Compound & Space group & Theory & Remark & Result & measured \\
\hline
diamond-cubic Ge & Fd-3m & DFT-LDA & - & C33 122 GPa; C44 63.5 GPa; C66 63.5 GPa & C44 = 67 GPa (cubic, single crystal, 298 K, adiabatic) \\
antigorite (Mg$_{48}$Si$_{34}$O$_{85}$(OH)$_{62}$) & - & HSE06+D3 & - & C33 190 GPa; C44 71.5 GPa; C66 18.2 GPa & - \\
wakefieldite (YVO$_4$) & - & revPBE+D3 & - & high-frequency relative permittivity 4.22 & - \\
rock-salt PbSe & - & HSE & - & calculated band gap E$_g$ 0.8 eV & band gap = 0.26 eV (halite, 298 K) \\
C & Fd-3m & PBE0 & - & calculated smallest direct gap 7.76 eV & smallest direct gap = 7.02 eV (diamond, single crystal, 295 K, reflectance) \\
Nb$_3$Br$_8$ & No. 166 & BLYP & it relaxed far from the starting structure & formation energy -1.0 eV/atom & - \\
C15 GdFe2 & Fd-3m & optB86b-vdW & - & a-axis length 7.212 Å & a = 7.4 Å (X-ray diffraction) \\
W5Si3-type Cr$_5$Si$_3$ & - & BEEF-vdW & - & m$_{spin}$(Cr) 0.00 μ_B; m$_{spin}$(Si) 0.00 μ_B & - \\
rock-salt CaSe & - & r2SCAN0 & - & long-wavelength transverse optical (TO) phonon frequency 183 cm^-1 & zone-centre TO phonon = 168 cm⁻¹ \\
bismuthinite (Bi$_2$S$_3$) & No. 62 & BLYP & it relaxed far from the starting structure & formation energy -0.3 eV/atom & formation enthalpy = -143.1 kJ/mol (298 K, tabulated standard enthalpy of formation) \\
Ag$_2$PdO$_2$ & No. 71 & B3LYP & - & mean atomic volume 15 Å³/atom & volume = 13.56 Å³/atom (diffraction) \\
B3 BeTe & - & PBE+D3 & - & a-axis length 5.582 Å & a = 5.61 Å (sphalerite) \\
Na$_2$SiO$_3$ & No. 36 & r2SCANh & - & mean atomic volume 13 Å³/atom & volume = 12.58 Å³/atom (diffraction) \\
MnI2 & P-3m1 & r²SCAN & - & cohesive energy 2.74 eV/atom & cohesive energy = 2.53 eV per atom (CdI2 type) \\
akimotoite (MgSiO$_3$) & No. 148 & optB88-vdW & - & formation energy -2.9 eV/atom & formation enthalpy = -1486.6 kJ/mol (ilmenite, 298 K) \\
NaV2O4 & C2/c & SCAN & - & formation energy -2.6 eV/atom & - \\